Calculated properties

Compound & Symmetry & Case & Functional & Remark & Bulk modulus B [GPa] & observed \\
\hline
InZrCN & P4/mmm & - & SevenNet-0 (machine-learned potential) & - & 207 & - \\
monoclinic Zn$_{4}$CdMg$_{3}$O$_{8}$ & Pm & - & SevenNet-0+D3(BJ) (machine-learned potential) & - & 126 & - \\
orthorhombic ZnMg$_{3}$O$_{4}$ & Cmmm & - & r²SCAN+rVV10 & - & 176 & - \\
K4PtPd & R-3m & - & PET-OMat-S (machine-learned potential) & - & 13 & - \\
wurtzite InAs & P63mc & - & LDA & - & 60 & InAs (F-43m): bulk modulus = 57.9 GPa (from measured elastic constants) \\
rhombohedral Cs$_{4}$AsF & R$\bar{3}$m & - & SevenNet-0 (machine-learned potential) & doubtful: it relaxed to a cell whose proportions differ from the given one's by over 8% & 25 & - \\
tetragonal In$_{2}$PN & P$\bar{4}$m2 & - & MACE-MPA-0 (machine-learned potential) & - & 77 & - \\
hexagonal Cs$_{3}$ClBr$_{2}$ & P$\bar{6}$m2 & - & PET-MAD-S 1.6 (machine-learned potential) & - & 12 & - \\
cubic WZn$_{6}$O$_{8}$ & Fm$\bar{3}$m & - & r2SCAN & - & 129 & - \\
B2 AuTi & Pm$\bar{3}$m & - & PBEsol & - & 150 & - \\
trigonal MoNbTi$_{2}$N$_{4}$ & P3m1 & - & SevenNet-l3i5 (machine-learned potential) & - & 284 & - \\
body-centered cubic niobium metal & - & at 2 GPa & PET-MAD-S 1.6 (machine-learned potential) & - & 111 & Nb (bcc, Im-3m) at ambient pressure: bulk modulus = 170 GPa \\